Calculated properties

DFT-r2SCAN gives AcPt2In4 intermetallic (space group #62) an average volume per atom of 22.9 Å³ per atom.

DFT-r2SCAN gives LiEr4Ge4 (space group Pnma) an average volume per atom of 21.7 Å³ per atom.

As measured, Li2AgIn (F-43m) has a volume of 17.74 Å³/atom (diffraction). DFT-r2SCAN gives Li2AgIn intermetallic (space group #216) an average volume per atom of 17.5 Å³ per atom.

r2SCAN+rVV10 predicts that Sc3Tc intermetallic (space group #194) has an average volume per atom of 19.8 Å³ per atom.

DFT-r2SCAN predicts that the silver indium telluride AgIn5Te8 (space group #111) has an average volume per atom of 36.0 Å³ per atom.

DFT-r2SCAN gives Sc2GeAs (space group #63) an average volume per atom of 19.9 Å³ per atom.

DFT-r2SCAN predicts that BeGeAsP (space group Cc) has an average volume per atom of 18.6 Å³ per atom.

r2SCAN+rVV10 gives the lanthanum tungsten oxide La6WO12 (space group #148) an average volume per atom of 15.9 Å³ per atom.

DFT-r2SCAN predicts that Ir5Ge7 (space group I4mm) has an average volume per atom of 16.5 Å³ per atom.

DFT-r2SCAN gives ScHfMo4 (space group F-43m) an average volume per atom of 18.0 Å³ per atom.

DFT-r2SCAN predicts that Rb2TeS (space group #62) has an average volume per atom of 37.1 Å³ per atom.

In the lab, ZnO (P63mc) shows a volume of 11.90 Å³/atom (293 K, diffraction). DFT-PBEsol gives wurtzite ZnO (space group P63mc) an average volume per atom of 11.8 Å³ per atom.

r2SCAN+U predicts that the gallium aluminum oxide GaAl3O6 (space group #146) has an average volume per atom of 8.8 Å³ per atom.

r2SCAN+rVV10 predicts that Ba6Bi3O2 (space group I4/mmm) has an average volume per atom of 36.3 Å³ per atom.

rev-vdW-DF2 predicts that Y2SeI2 (space group #166) has an average volume per atom of 31.1 Å³ per atom.

r2SCAN+rVV10 gives the cadmium aluminum bismuth telluride CdAlBiTe (space group #160) an average volume per atom of 34.1 Å³ per atom.